crystal; space group; system; functional; remark; result; expt.
titanium diselenide (TiSe2); Pbcn; -0.8% biaxial strain in the (001) plane; r2SCAN meta-GGA; -; "strain-induced change in total energy 1.096 meV atom⁻¹; average in-plane stress (tensile positive) -0.989 GPa"; -
La2Cu2GeGa; P-6m2; -; GGA-PBEsol; -; bulk elastic modulus 78 GPa; -
TiSnTe4; P3m1; -1.5% biaxial strain in the (0001) plane; TM; -; electronic density of states near the Fermi level (within about 0.2 eV) 0.461 states/eV per atom; -
AlSiSe; R-3m; -; rev-vdW-DF2; -; "stiffness matrix element C13 12.08 GPa; stiffness matrix element C33 41.09 GPa; stiffness matrix element C44 10.78 GPa; νH 0.248"; -
CaY4Se7; Cm; -; revPBE0; -; calculated minimum direct band gap 2.691 eV; -
FeCo2Ga3; P4/mmm; -; r2SCAN meta-GGA; "doubtful: it relaxed to a cell whose proportions differ from the given one's by over 8%; without LO-TO splitting"; highest phonon wavenumber at q = 0 (without LO–TO splitting) 259 cm⁻¹; -
beryllium sulfide (BeS); P42/mnm; +1.5% biaxial strain in the (001) plane; PET-MAD-S 1.6 (machine-learned potential); -; "Tr(κL)/3 at 300 K 67.00 W/m·K; κL perpendicular to c at 300 K 53.36 W/m·K; lattice thermal conductivity in the c direction at 300 K 94.29 W/m·K; directionally averaged lattice thermal conductivity at 300 K without isotope scattering 70.05 W/m·K"; -
LaNiZnSi; R3m; -; HSE12+SOC; -; calculated band-gap energy 0.00 eV; -
Li2CaBr4; C2/m; -; r²SCAN+D3(BJ)-ATM; doubtful; electron effective mass m* 0.86 m₀; -
NbPt3; Pm-3m; on the lattice of NbRh3; AM05; -; "electronic density of states near the Fermi level (within about 0.2 eV) 1.209 states/eV per atom; average electron speed at the Fermi level 2.831 10⁵ m/s"; -
Hf4NiAl; I422; -; AM05; -; electronic density of states near the Fermi level (within about 0.2 eV) 1.127 states/eV per atom; -
Ca2ScTaO6; R-3; -; GGA-PBEsol; -; "wavenumber of the lowest-lying optical phonon at the Brillouin zone centre (negative if imaginary) -82.68 cm⁻¹; average ε∞ 4.703; n∞ (orientational average) 2.169; birefringence Δn (ne − no) -0.016"; -
A15 Mo3Ga; Pm-3n; -; r2SCAN meta-GGA; -; electronic density of states near the Fermi level (within about 0.2 eV) 0.430 states/eV per atom; -
LaAuO2; R-3m; -; PBEsol+D3(BJ); without LO-TO splitting; highest phonon wavenumber at q = 0 (without LO–TO splitting) 654 cm⁻¹; -
Cd3HgS2Se2; R3m; +2% biaxial strain in the (10-10) plane; r2SCAN meta-GGA; -; wavenumber of the lowest-lying optical phonon at the Brillouin zone centre (negative if imaginary) 22.95 cm⁻¹; -
MgAl2Se4; I-4; -; r2SCAN meta-GGA; -; "wavenumber of the lowest-lying optical phonon at the Brillouin zone centre (negative if imaginary) 84.58 cm⁻¹; Tr(κL)/3 at 300 K 8.634 W/m·K; κL perpendicular to c at 300 K 7.788 W/m·K; lattice thermal conductivity in the c direction at 300 K 10.32 W/m·K; directionally averaged lattice thermal conductivity at 300 K without isotope scattering 8.999 W/m·K"; -
ScInNb2O8; P2; -; DFT-LDA; doubtful; hole effective mass mh* harmonically averaged over directions 2.286 m₀; -
TiTaMoIr; F-43m; -; r2SCAN meta-GGA; -; formation enthalpy -0.65 eV/atom; -
Ta2NbRu6Pt3; C2/m; -; r²SCAN+SOC; -; average volume per atom 14.7 Å3/atom; -
Ti2CuAl; Amm2; -; r2SCAN meta-GGA; -; average volume per atom 15.5 Å3/atom; -
FeNiZn2; P4/mmm; -; vdW-DF; -; formation enthalpy -0.14 eV/atom; -
La2CrMoO8; C2; +2% uniaxial strain along [001]; SevenNet-0 (machine-learned potential); -; average volume per atom 14.0 Å3/atom; -
gallium arsenide (GaAs); P42/mnm; +1.2% biaxial strain in the (001) plane; evGW0@r²SCAN; -; calculated minimum direct band gap 1.480 eV; unstrained GaAs (F-43m): band gap = 1.35 eV (direct)
Be2Sn2BiSb3; C2; -; HSE06 hybrid DFT; doubtful: it includes the strain energy of another functional's geometry; formation enthalpy 0.00 eV/atom; -
La2Ag2SiSn; P3m1; -; HSE03; -; electronic density of states near the Fermi level (within about 0.2 eV) 0.188 states/eV per atom; -
Mo6AlGe; Pm-3; -; PET-OMat-S (machine-learned potential); -; formation enthalpy -0.20 eV/atom; -
Ba3Hf2O7; I4/mmm; -; HSE06 hybrid DFT; without LO-TO splitting; highest phonon wavenumber at q = 0 (without LO–TO splitting) 679 cm⁻¹; -
gallium niobate (GaNbO4); F-43m; +1.5% uniaxial strain along [110], other dimensions held; GGA-PBEsol; -; "strain-induced change in total energy 2.067 meV atom⁻¹; σ_uniaxial (tensile > 0) 1.762 GPa"; -
MgO; Pm-3m; -; r2SCAN meta-GGA; -; ΔE relative to the B1 phase 810.5 meV atom⁻¹; -
NiCoS2; P-4m2; +1% uniaxial strain along [100]; HSE06 hybrid DFT; doubtful: the cells may be in different spin or electronic states, so their differences needn't come from the stated change; largest local magnetic moment (spin contribution) 2.415 Bohr magnetons; -
rock-salt LaO; Fm-3m; -; GGA-PBEsol; -; "λep 0.565; mean free path of electrons at 300 K 5.995 nm"; electron–phonon coupling constant = 0.68 (polycrystal, by McMillan's formula, McMillan equation)
YPb2NbO6; C2/m; -; SevenNet-0 (machine-learned potential); without LO-TO splitting; highest phonon wavenumber at q = 0 (without LO–TO splitting) 709 cm⁻¹; -